crystal; symmetry; system; theory; remark; result; lab value
orthorhombic SnIn2Cu3; Amm2, no. 38; -; PET-OMAD-S (machine-learned potential); -; formation energy from the elements 0.13 eV/atom; -
cubic RuV7; Im-3m, no. 229; -; HSE; without LO-TO splitting; top zone-centre optical mode 295 cm⁻¹; -
tetragonal Cr2B; -; +2% biaxial strain in the (001) plane; GGA-PBEsol; -; mean atomic volume 9.3 Å³ per atom; unstrained Cr2B (I4/mcm): volume = 9.67 Å³/atom (diffraction)
orthorhombic CuGe4Se5; Immm, no. 71; -; GGA-PBEsol; -; formation energy from the elements -0.19 eV/atom; -
monoclinic C4H3OsO4P; Cc, no. 9; -; AK13; -; "mean electronic dielectric constant ε∞ 2.637; directionally averaged long-wavelength refractive index 1.624"; -
V2Ti2S5Se3; Pm; on the lattice of V2Sn2S5Se3; r²SCAN+D3(BJ); -; "DOS within ~0.4 eV of EF 0.497 states/eV per atom; spin polarisation near the Fermi level 70.07 %; largest atomic spin magnetic moment 1.396 μB"; -
PtPd2In; P4/mmm; -; optB88-vdW; -; Debye characteristic temperature from elastic data 237.6 K; -
tetragonal AlFe4Si3; P4/mmm, no. 123; -1.6% biaxial strain in the (100) plane; MACE-MPA-0 (machine-learned potential); -; mean atomic volume 10.2 Å³ per atom; -